Computed values

Formula, Symmetry, System, Theory, Remark, Result, experimental value
Sc3H2S2, "R-3m, rhombohedral", spin-orbit: if heavy, anisotropic Eliashberg theory in r2SCAN, -, r2SCAN superconducting critical temperature from the anisotropic Eliashberg equations with any spin–orbit coupling (SOC) correction applied 0.9 K, -
gadolinium metaborate, "C2/c, monoclinic", -, r²SCAN, -, heat of formation -2.94 eV per atom, -
AuLaO2, "R-3m, rhombohedral", wavelength: 193, HSE, -, real part of the complex refractive index at 193 nm from HSE06 bands 2.04; Δn at 193 nm (HSE06 bands) 0.737, -
ZnAuCs(01-12) surface, "R-3m, rhombohedral", -, r²SCAN, -, γ_surf 0.32 J m⁻², -
Al4ZnON4, "R3m, rhombohedral", -, r²SCAN, -, density ρ 3.83 g/cm3; decomposition energy (negative if stable) 23 meV/atom; cohesive energy Ec 5.42 eV per atom, -
SrHg3Ti4O12, R3, -, r2SCANh, -, heat of formation -2.46 eV per atom, -
NiPtSe2Br2, P-3m1, temperature: 300, Boltzmann equation in r2SCAN+rVV10, -, "mode-averaged phonon linewidth normalized by frequency at room temperature in r2SCAN with van der Waals corrections 0.8 %; relative coherence contribution to the lattice thermal conductivity at room temperature (BTE, r2SCAN) 0.38 %", -
CdAg3Pd4(213) surface, "I4/mmm, tetragonal", -, GGA-PBEsol, -, γ_surf 1.48 J m⁻², -
Al7MgCu24S32, "P-43m, cubic", -, r²SCAN, -, density ρ 3.99 g/cm3; decomposition energy (negative if stable) 20 meV/atom; cohesive energy Ec 3.98 eV per atom; total DOS at the Fermi energy 0.74 per eV per atom, -
ThPt2Se2S2, "C2/c, monoclinic", -, r2SCAN+rVV10, -, heat of formation -1.12 eV per atom, -
SnGa2ZnN4(210) surface, "Pc, monoclinic", -, r²SCAN, -, γ_surf 1.75 J m⁻², -
CuLaSi2, "Cmcm, orthorhombic", -, r²SCAN, -, magnetic moment 0.00 Bohr magnetons per atom, -
Sn2Pt2SeS(100) surface, "P21, monoclinic", -, r²SCAN, -, VBM depth below vacuum 5.63 eV, -
AgNaF4, "I4/mcm, tetragonal", "gap: G0W0, wavelength: 193, thickness: 500", "r2SCAN with independent particles and G0W0's gap, at long wavelengths", -, n(0) (IPA) 1.61; Δn(ω→0) in the IPA 0.129, -
hafnium pyrophosphate, "P21/c, monoclinic", -, r²SCAN, without LO-TO splitting, highest Γ-point phonon frequency 1273 1/cm, -
InRu2P, "Pmmn, orthorhombic", spin-orbit: if heavy, "phonons alone in r2SCAN, at 300 K", -, resistivity due to electron-phonon scattering at room temperature 22.68 micro-ohm cm; conduction-electron mean free path at room temperature calculated with r2SCAN plus any correction for spin-orbit interaction 9.8 nm, -
GeSiB7As7, "Pmm2, orthorhombic", -, HSE, -, heat of formation -0.02 eV per atom, -
Ba3Si4C2, "Ibam, orthorhombic", temperature: 300, "Boltzmann equation in PET-MAD, on a structure that the potential relaxed and DFT didn't", -, "mean relative phonon linewidth at room temperature (BTE, machine-learning potential) 14.19 %", -
AuBiTe2, "R3m, rhombohedral", -, GGA-PBEsol, -, shear modulus μ 10 GPa; E-modulus 27 GPa, -
MnFeS2, P-3m1, -, r²SCAN, -, heat of formation -0.75 eV per atom, -
TaNbB4, P6/mmm, (10-12) surface, r²SCAN, -, vacuum work function 4.36 eV, -
InYN2, "R-3m, rhombohedral", -, r2SCAN+rVV10, -, heat of formation -1.03 eV per atom, -
Ge4Te3Se, P2/c, -, HSE, -, Nv*K* for holes (HSE06) 2.7; smallest principal hole effective mass (HSE06) 0.06 m_e; largest principal hole effective mass (HSE06) 0.36 m_e; minimum vertical separation between the two highest valence bands near the VBM (HSE06) 0.04 eV; assured hole Fermi surface complexity factor (HSE06) 2.7; assured valence-band density of states effective mass at the HSE06 level 0.19 m_e, -
ScPtH, P4/mmm, -, GGA-PBEsol, -, heat of formation -0.83 eV per atom, -
LiAsSe2, "R-3m, rhombohedral", -, HSE, -, computed bandgap 1.35 eV, LiAsSe2 (Cc): band gap 1.11 eV (powder)
Al2GaSi2As3, "R3m, rhombohedral", -, HSE, -, "minimum vertical separation between the two lowest conduction bands near the CBM (HSE06, up to 5 eV) 0.27 eV; limited density-of-states mass md for electrons with the HSE06 hybrid functional 1.49 m_e", -
Th2N2S, P-3m1, -, "MPB, on r2SCAN with the gap of HSE06", -, minimum pitch between two waveguides at 1550 nm 1512 nm, -
NH4GaSiO4, "Pna21, orthorhombic", -, r²SCAN, -, energy separation to the next conduction band at the CBM 2.11 eV; closest approach in energy of the top valence band to the next lower band around the VBM 0.00 eV; hole effective mass in the lightest direction 11.55 m_e; largest principal effective mass of holes 37.84 m_e; depth of the highest opposite-spin valence state below the valence band maximum 0.00 eV; VB1–VB2 splitting at the VBM 0.00 eV, -
Zn6NiK2, "P321, trigonal", -, r²SCAN, -, mean atomic volume 26.0 Å³ per atom, -
Bi7Ba3K4O21, "P4/mmm, tetragonal", -, r2SCAN+rVV10, -, magnetic moment 0.00 Bohr magnetons per atom, -
TiCeN2, "Pnma, orthorhombic", -, r²SCAN, -, K0 201 GPa, -
Se3S, P3121, "temperature: 600, bands: hse06, carriers: holes, doping: 19", strained cells' stresses (r2SCAN), -, AMSET input longitudinal modulus 22 GPa, -